DFT results

Formula; Symmetry; System; Method; Remark; Result; experiment
AlB2-type NbB2; -; P = 10 GPa; AM05; -; "density of states within about 0.2 eV of the Fermi level 0.311 states/eV per atom; mean Fermi velocity 8.729 10⁵ m/s"; -
AuCuSn8; C222; (100) in-plane biaxial strain of -3.6%, no out-of-plane cell relaxation; DFT-r2SCAN; -; calculated band gap 0.0 eV; -
Hf3Ti4N7; Immm; -; DFT-PBE; -; "lattice constant a 3.108 Å; lattice constant b 4.386 Å; lattice constant c 21.76 Å; density 9.238 g/cm³; mean distance to the nearest neighbour 2.159 Å; shortest distance from N to its first shell of neighbours 2.127 Å"; -
Na2AgI3; P-3m1; (0001) in-plane biaxial strain of +1.6%; SevenNet-0 (machine-learned potential); -; "energy relative to the unstrained cell 1.372 meV/atom; mean in-plane stress, positive in tension 0.436 GPa"; -
SnBeSe2; R-3m; -; DFT-PBEsol; -; "density of states within about 0.2 eV of the Fermi level 0.188 states/eV per atom; mean Fermi velocity 5.440 10⁵ m/s"; -
AlB7N4P4; Pmm2; -; PET-MAD-S 1.6+D3(BJ) (machine-learned potential); -; lowest optical phonon at the zone centre (negative if imaginary) -93.99 cm⁻¹; -
MgZnSSe; P3m1; -; DFT-PBE; -; lowest optical phonon at the zone centre (negative if imaginary) 60.69 cm⁻¹; -
ordered Hf0.25Zr0.5Ti0.25Si; Pm; -1% axial strain in the [001] direction; DFT-PBE; -; "lattice constant a 6.910 Å; lattice constant b 3.770 Å; lattice constant c 10.35 Å; density 6.421 g/cm³; mean distance to the nearest neighbour 2.566 Å; shortest distance from Hf to its first shell of neighbours 2.648 Å"; -
Ta4Ge3C; P-43m; -; DFT-PBE; -; formation energy 0.7 eV/atom; -
Mg4PdZn; C2/m; -1% axial strain in the [010] direction; DFT (LDA); -; density of states within about 0.2 eV of the Fermi level 0.289 states/eV per atom; -
CdSnO3; R32; constrained to the ZnSnO3 lattice; vdW-DF-cx; -; electron effective mass 0.20 m_e; -
PtSSe; -; nanosheet; DFT-PBE; doubtful; ionization potential 6.3 eV; -
ZrAl5C6; C2/m; -; PW91; -; formation energy 0.3 eV/atom; -
Ga3AlN2P2; P3m1; -2% biaxial strain in the (11-20) plane; DFT-PBE; -; density of states within about 0.2 eV of the Fermi level 0.068 states/eV per atom; -
BiSbSe2Te; R3m; -; PET-MAD-S 1.6+D3(BJ) (machine-learned potential); -; formation energy -0.3 eV/atom; -
ordered W0.5Mo0.5Se0.5Te1.5; P3m1; -; rev-vdW-DF2; -; lowest optical phonon at the zone centre (negative if imaginary) 24.26 cm⁻¹; -
ordered W0.5Mo0.5Co3; P-6m2; -; PET-OMat-S (machine-learned potential); -; elastic constant C44 115.6 GPa; -
CuAuTe2; R-3m; -; WC; -; volume 22 Å³/atom; -
PtNiGeSi; P21/m; +3% axial strain in the [010] direction; DFT-r2SCAN; -; "density of states within about 0.2 eV of the Fermi level 0.356 states/eV per atom; energy relative to the unstrained cell 4.736 meV/atom; uniaxial stress, positive in tension 3.617 GPa"; -
ordered TiGe0.5Si0.5; P4/mmm; P = 8 GPa; revTPSS; -; volume 14 Å³/atom; -
CoPtCu; P3m1; -; MACE-MPA-0 (machine-learned potential); not the ground state; "elastic constant C44 58.57 GPa; highest zone-centre vibration of the computed cell 234.4 cm⁻¹"; -
CdZnIn4O8; F-43m; -; SevenNet-0 (machine-learned potential); -; lowest optical phonon at the zone centre (negative if imaginary) 69.46 cm⁻¹; -
InGa4AlN6; P3m1; -; PET-MAD-S 1.6 (machine-learned potential); without LO-TO splitting; highest zone-center phonon 773 cm-1; -
AlNbO4; P-4m2; -; DFT-r2SCAN; -; volume 10 Å³/atom; -
Ga5AlN6; R3; -0.5% axial strain in the [0001] direction; DFT-r2SCAN; -; "hole mass (harmonic mean over directions) 0.498 m_e; energy relative to the unstrained cell 0.336 meV/atom; uniaxial stress, positive in tension -1.780 GPa"; -
SiO2; P6322; (10-10) in-plane biaxial strain of +2.4%; HSE06@PBE; -; calculated smallest direct gap 7.145 eV; unstrained SiO2 (P42/mnm): optical gap 8.75 eV (single crystal, 290 K, optical absorption threshold)
TiTaNb2Co4; Amm2; +1.6% axial strain in the [001] direction; DFT-PBEsol; -; "density of states within about 0.2 eV of the Fermi level 0.938 states/eV per atom; energy relative to the unstrained cell 1.563 meV/atom; uniaxial stress, positive in tension 2.368 GPa"; -
ZnHfO3; R3c; strained +3% in shear between [11-20] and [0001]; DFT-PBEsol; -; "energy relative to the unstrained cell 2.571 meV/atom; shear stress 2.403 GPa"; -
Cd2Sn3O8; C2/m; -; MACE-MPA-0 (machine-learned potential); -; bulk modulus 105 GPa; -
MoSSe; P63mc; (0001) in-plane biaxial strain of +0.8%; PBE0; -; calculated band gap 1.9 eV; MoSSe (P3m1): optical gap 1.78 eV (film, 1 layer, 0 K, photoluminescence of the neutral exciton)
EuMg2Sb2; P-3m1; -; MACE-MPA-0 (machine-learned potential); -; volume 30 Å³/atom; volume 29.49 Å³/atom (diffraction)
Zr2MoN3; Immm; -; DFT-PBE; -; volume 11 Å³/atom; -